Computed values

hybrid DFT (HSE06) run on As₂Te₃ (P3̄c1) finished: calculated smallest direct band-gap energy Eg,dir = 0.83 eV; vs measured: As2Te3 (alpha, monoclinic, C2/m): band gap 0.46 eV
hybrid DFT (HSE06) run on GdSiS₃ (P2₁/c) finished: calculated smallest direct band-gap energy Eg,dir = 3.21 eV
hybrid DFT (HSE06) run on WCaN₂ (P6₃/mmc) finished: calculated smallest direct band-gap energy Eg,dir = 1.68 eV, calculated Eg (with SOC) = 0.66 eV
r2SCANh run on zincblende GaN (F4̄3m) finished: calculated smallest direct band-gap energy Eg,dir = 2.93 eV, calculated Eg (with SOC) = 2.93 eV, crystal density = 6.16 g/cm³, formation energy ΔEcp relative to the most competing phases = 8 meV per atom; vs measured: band gap 3.3 eV (zincblende, 0 K, direct), band gap 3.3 eV (zincblende, 0 K), density 6.095 g/cm³ (zincblende)
r2SCAN+rVV10 run on BeLi₂SiO₄ (I4̄2m) finished: calculated smallest direct band-gap energy Eg,dir = 6.57 eV
HSEsol run on monoclinic TaLaO₄ finished: calculated smallest direct band-gap energy Eg,dir = 5.18 eV, calculated Eg (with SOC) = 5.02 eV, crystal density = 7.99 g/cm³, formation energy ΔEcp relative to the most competing phases = -55 meV per atom
hybrid DFT (HSE06) run on Sr₂KSi₃ON₅ (P2₁/c) finished: calculated smallest direct band-gap energy Eg,dir = 3.76 eV
hybrid DFT (HSE06) run on WMgN₂ (P6̄m2) finished: calculated smallest direct band-gap energy Eg,dir = 1.52 eV, calculated Eg (with SOC) = 0.56 eV